Simulation summary

AgGaSn2 (space group P4/mmm) by PBEsol => volume 21.7 Å³ per atom
Ni2Ru3 (space group R-3m), at the lattice parameters of Ni2Cu3 by r²SCAN => density of states within about 0.2 eV of the Fermi level 1.184 states/eV per atom
SrYNO (space group P4/mmm) by HSE12s => computed band gap 1.64 eV
Ga5N4P (space group R3m) by TM => volume 12.9 Å³ per atom
CaSc2ZrO6 (space group R3), at a pressure of 5 GPa by HSE06+BSE => binding energy of the lowest direct exciton 0.899 eV, energy of the lowest bright exciton 5.330 eV, refractive index at 589 nm with excitons 2.141
CaNiSi2 (space group R-3m) by HSE06 => elastic Debye temperature 478.4 K
InAlS3 (space group R3c) by r²SCAN => bulk modulus 91 GPa
Heusler MnCo2Sn by mBEEF => density of states within about 0.2 eV of the Fermi level 0.529 states/eV per atom, mean Fermi velocity 4.243 10⁵ m/s, spin polarisation near the Fermi level 0.19 %, largest spin moment on one atom 3.525 μB; vs lab value: ordered moment 4 μB (L2_1, for Mn)
α-N (space group Pa-3), at a pressure of 1 GPa by r²SCAN+D4 => computed smallest direct gap 7.796 eV; vs lab value: N2 (Pa-3): optical gap 8.5 eV (film, 6 K, VUV absorption)
W3Rh5 (space group Amm2) by r²SCAN => formation energy -0.19 eV per atom
WInO4 (space group P21/c), uniaxially strained by -2.4% along [100] by SevenNet-0 (machine-learned potential) => energy relative to the unstrained cell 1.464 meV/atom, uniaxial stress, positive in tension -1.490 GPa
ZnSnS3 (space group R-3) by MACE-MPA-0+D3(BJ) (machine-learned potential) => volume 21.2 Å³ per atom